* Nb2S5 [I4/mmm]: MACE-MPA-0 (machine-learned potential) atomic volume 35.3 Å³/atom
* zinc-blende InP [F-43m], -2.25% uniaxial strain along [110]: DFT-r2SCAN lowest optical phonon frequency at Γ (imaginary shown as negative) 296.3 cm⁻¹
* cubic K2SiF6 [Fm-3m]: DFT-PBE atomic volume 15.8 Å³/atom; vs observed: volume 14.99 Å³/atom (diffraction)
* trigonal TiSiC2 [P3m1]: DFT-r2SCAN Hill-averaged shear modulus G_H 85.69 GPa, E_Hill 223.8 GPa, single-crystal elastic constant C11 353.3 GPa, single-crystal elastic constant C12 115.6 GPa, single-crystal elastic constant C13 109.5 GPa
* trigonal KRbAl2Ge2O8 [P3], +3% equibiaxial strain in (0001): DFT-PBE atomic volume 17.3 Å³/atom
* HfSSe, sheet: DFT-PBE electron affinity (EA) 4.95 eV
* InGaSb2 [Pmmn], at 6 GPa: RPBE N(E) within ~0.2 eV of E_F 0.407 states/eV per atom
* hexagonal WN [P6_3mc]: WC N(E) within ~0.2 eV of E_F 0.676 states/eV per atom, ⟨v_F⟩ 3.955 10⁵ m/s
* ZrO2 [Pca21]: DFT (LDA) calculated bandgap 3.86 eV; vs observed: ZrO2 (phase not stated): band gap 5.8 eV (gate oxide)
* monoclinic K2CrMnF8 [P2_1/c]: PBE+U magnetic moment 0.58 μB/atom
* Al6Te3SeS2, isolated sheet: DFT (LDA) (remark: doubtful) electron affinity (EA) 4.10 eV
* TiNbCo6 [P4/mmm], +2% uniaxial strain along [001], other dimensions held: DFT-PBEsol avg. NN distance r_NN 2.515 Å, smallest first-neighbour distance of titanium 2.515 Å, first-shell Ti bond distance (max.) 2.518 Å
* monoclinic GeSi2N4 [Pm], -1.2% equibiaxial strain in (100): DFT (LDA) (remark: doubtful) reciprocal of the direction-averaged inverse hole effective mass 1.535 m_0
* cubic ZrAg [Pm-3m]: DFT (LDA) ΔE_f -0.03 eV atom⁻¹
* tetragonal K3Ta2NbO9 [P4/mmm]: DFT-PBE (remark: without LO-TO splitting) ω_max(Γ) 811 cm⁻¹
* In2Ga5P7 [R3m], +3% uniaxial strain along [1-100]: DFT-PBEsol CBM effective mass 0.19 m_0
* tetragonal CrTiN2 [P4/mmm]: DFT-PBE lattice parameter along the a axis 2.977 Å, cell parameter along the c axis 4.182 Å, mass density 5.729 g/cm³, avg. NN distance r_NN 2.091 Å, smallest first-neighbour distance of chromium 2.091 Å, first-shell Cr bond distance (max.) 2.105 Å
* trigonal PbSn2C3 [P3m1], under uniaxial strain of -1% in the [0001] direction: DFT-PBEsol strain energy per atom 1.430 meV per atom, longitudinal stress in uniaxial tension (+) or compression (−) -2.548 GPa
* orthorhombic TaNb3As2N2 [Pmm2]: DFT-r2SCAN N(E) within ~0.2 eV of E_F 0.135 states/eV per atom
* beta-Sn: DFT (LDA) basal-plane ρλ 7.670 10⁻¹⁶ Ω m², out-of-plane (c-axis) ρλ product 9.220 10⁻¹⁶ Ω m²
* TiSi2C3 [P63mc]: GLLB-SC reciprocal of the direction-averaged inverse hole effective mass 0.758 m_0
* MnTi2O4 [Fd-3m], +0.5% uniaxial strain along [110]: TPSS calculated bandgap 0.00 eV
* B2 RhAl [Pm-3m]: MS2 bulk modulus B 216 GPa
* orthorhombic SrCu2O3 [Cmmm], -2.4% equibiaxial strain in (010): DFT-PBEsol N(E) within ~0.2 eV of E_F 0.323 states/eV per atom, strain energy per atom 9.699 meV per atom, average in-plane normal stress (+ tensile, − compressive) -4.607 GPa
* rutile HfO2 [P42/mnm]: DFT-PBE total (electronic + ionic) dielectric constant 28.3; vs observed: HfO2 (phase not stated): static permittivity 25 (bulk value)
* orthorhombic ZrTi3V2N6 [Pmm2], (001) in-plane biaxial strain of +1.6%, no out-of-plane cell relaxation: GFN1-xTB (tight binding) strain energy per atom 9.040 meV per atom, average in-plane normal stress (+ tensile, − compressive) 8.688 GPa
* cubic MnZn3 [Pm-3m]: DFT-PBEsol (remark: not the ground state) N(E) within ~0.2 eV of E_F 0.547 states/eV per atom, ⟨v_F⟩ 4.827 10⁵ m/s, spin polarization ratio near the Fermi energy -15.34 %, Hill-averaged shear modulus G_H 59.85 GPa, E_Hill 150.4 GPa, single-crystal elastic constant C11 154.0 GPa
* layered hexagonal AlN: HSE06@PBE calculated E_g (direct) 4.666 eV; vs observed: AlN (F-43m): smallest direct gap 5.93 eV (film, spectroscopic ellipsometry)
* In2GaAl3N6 [P3m1], at 2.5 GPa: DFT-PBE atomic volume 12.4 Å³/atom
* MnFePtNi [Pmm2], -1.5% biaxial strain in the (001) plane, other dimensions held: DFT (LDA) magnetic moment 0.00 μB/atom
* tetragonal ordered PbS0.5Se0.5 [P4/mmm], under uniaxial strain of +1% in the [001] direction: DFT-PBEsol atomic volume 27.3 Å³/atom
* NbCd [Pmma]: DFT-r2SCAN N(E) within ~0.2 eV of E_F 0.719 states/eV per atom, ⟨v_F⟩ 4.104 10⁵ m/s